Computed values

| Formula | Space group | Case | Method | Remark | Result | experiment |
|---|---|---|---|---|---|---|
| Co | Fm-3m | - | r2SCAN meta-GGA | - | density of states within about 0.2 eV of the Fermi level 0.701 states/eV per atom; mean Fermi velocity 5.219 10⁵ m/s; spin polarisation near the Fermi level -64.98 %; largest spin moment on one atom 1.917 μB | Co (cubic close-packed (fcc), nanocrystalline, Fm-3m): ordered moment = 1.8 μB (film, 21.6 nm, for Co, 300 K, SQUID magnetometry) |
| W3Nb | Ama2 | - | DFT (PBE) | - | energy of formation 0.07 eV/atom | - |
| ordered GeS0.5Se0.5 | Pmn21 | under biaxial strain of +0.8% in the (010) plane | rev-vdW-DF2 | - | lattice constant a 3.819 Å; lattice constant b 10.78 Å; lattice constant c 4.388 Å; density 4.713 g/cm³; mean distance to the nearest neighbour 2.517 Å; shortest distance from S to its first shell of neighbours 2.443 Å | - |
| AlTaN2 | P-3m1 | - | DFT (PBE) | without LO-TO splitting | top optical phonon 685 cm-1 | - |
| SnGe2Sb2Te6 | R3m | - | r2SCAN+rVV10 | - | energy of formation -0.10 eV/atom | - |
| Mo2VTaO11 | R3m | - | DFT (PBE) | - | mean electron mass 0.80 m_e | - |
| FeSi | Fm-3m | - | r2SCAN meta-GGA | not the ground state | net moment 1.22 μB/atom | FeSi (phase not stated): saturation moment per atom = 0.1 μB (5 K, disordered alloy, per Fe atom, magnetisation measurements) |
| Hf2PbBaO6 | Pmm2 | [001] axis strained uniaxially by +2.4% | DFT (PBEsol) | - | static permittivity 60.8 | - |
| H2TaVS6 | R3 | - | PBE+D3(BJ) | - | density of states within about 0.2 eV of the Fermi level 0.313 states/eV per atom | - |
| NaSi2N3 | Cmc21 | - | HSE06 hybrid DFT | - | calculated smallest direct gap 5.815 eV | - |
| ordered Cs1.5K0.5AgSb | Pm | - | DFT (PBE) | - | bulk modulus 14 GPa | - |
| SnSi2O6 | C222 | - | PET-OMat-S (machine-learned potential) | - | volume 16.5 Å³/atom | - |